First-principles data

monoclinic Li₃ReO₄ (lithium rhenium oxide) (space group No. 13)
functional: DFT-HSE06
calculated band gap: 1.09 eV

rhombohedral Li₃LuS₃ (lithium lutetium sulfide) (space group No. 148)
functional: DFT-r2SCAN
calculated band gap: 3.52 eV

orthorhombic BiRuO₄ (bismuth ruthenium oxide) (space group No. 63)
functional: DFT-HSE06
calculated band gap: 2.01 eV

cubic La₂Np₂O₇ (lanthanum neptunium oxide) (space group No. 227)
functional: DFT-HSE06
calculated band gap: 2.43 eV

Au7Zn2Al (space group C2/c)
functional: DFT-HSE06
calculated band gap: 0.00 eV

tetragonal Au₄Sr₂Ge₃Si (space group No. 115)
functional: DFT-HSE06
calculated band gap: 0.00 eV

triclinic C₁₁H₁₁NO₅ (space group No. 2)
functional: DFT-HSE06
calculated band gap: 3.77 eV

monoclinic CuS₂O₅ (space group No. 15)
functional: DFT-HSE06
calculated band gap: 3.12 eV

monoclinic Rb₂CdUSe₄ (rubidium cadmium uranium selenide) (space group No. 10)
functional: DFT-HSE06
calculated band gap: 2.39 eV

hexagonal GdNiP (gadolinium nickel phosphide) (space group No. 194)
functional: DFT-HSE06
calculated band gap: 0.00 eV

orthorhombic Ag₂V₂O₇ (silver vanadium oxide) (space group No. 43)
functional: DFT-HSE06
calculated band gap: 1.90 eV

tetragonal Cr₂Ga intermetallic (space group No. 139)
functional: DFT-r2SCAN
calculated band gap: 0.00 eV

orthorhombic TbNiAl₄ intermetallic (space group No. 63)
functional: DFT-r2SCAN
remark: 4f levels left out
calculated band gap: 0.00 eV

Li3Rh2NpSe6 (space group C2/m)
functional: DFT-HSE06
calculated band gap: 1.24 eV

AgRuCl6 (space group R-3)
functional: DFT-HSE06
calculated band gap: 1.02 eV

orthorhombic Fe₂Mo₃O₈ (iron molybdenum oxide) (space group No. 36)
functional: DFT-HSE06
calculated band gap: 1.95 eV
experiment: Fe2Mo3O8 (polar hexagonal A2Mo3O8 (kamiokite type), P63mc): band gap = 1.0 eV (single crystal, optical transmittance)

rhombohedral CoPdGe₄ (cobalt palladium germanide) (space group No. 166)
functional: DFT-r2SCAN
calculated band gap: 0.00 eV

rhombohedral Ba₃AgBiO₆ (barium silver bismuth oxide) (space group No. 167)
functional: DFT-HSE06
calculated band gap: 2.72 eV

K3YF6 (space group P21/c)
functional: DFT-HSE06
calculated band gap: 8.74 eV

NaCu3V4O12 (space group Im-3)
functional: DFT-HSE06
calculated band gap: 1.07 eV

BiB2O4F (space group P32)
functional: DFT-HSE06
calculated band gap: 5.95 eV
experiment: band gap = 4.43 eV (powder, 295 K, UV-Vis diffuse reflectance)

Na3CrSiO4(CO3) (space group P21/m)
functional: DFT-HSE06
calculated band gap: 4.96 eV

Cs2Ac2PaSe6 (space group C2/m)
functional: DFT-HSE06
calculated band gap: 2.34 eV

monoclinic Cs₂TlMo₃F₁₂ (cesium thallium molybdenum fluoride) (space group No. 12)
functional: DFT-HSE06
calculated band gap: 3.33 eV

orthorhombic GaOF (space group No. 70)
functional: DFT-HSE06
calculated band gap: 4.32 eV

MnIBr4 (space group C2/c)
functional: DFT-HSE06
calculated band gap: 0.00 eV

orthorhombic Li₇B₁₈Cl (space group No. 38)
functional: DFT-r2SCAN
calculated band gap: 1.47 eV

monoclinic BaRhAuBi₂ intermetallic (space group No. 11)
functional: DFT-HSE06
calculated band gap: 0.00 eV

monoclinic Mg₂MnTiN₄ (magnesium manganese titanium nitride) (space group No. 10)
functional: DFT-HSE06
calculated band gap: 1.54 eV

tetragonal Pd₂SrSbAs (space group No. 139)
functional: DFT-r2SCAN
calculated band gap: 0.00 eV

monoclinic Ba₂SrCaS₄ (barium strontium calcium sulfide) (space group No. 10)
functional: DFT-HSE06
calculated band gap: 3.09 eV

hexagonal AgTiS₂ (silver titanium sulfide) (space group No. 194)
functional: DFT-HSE06
calculated band gap: 0.00 eV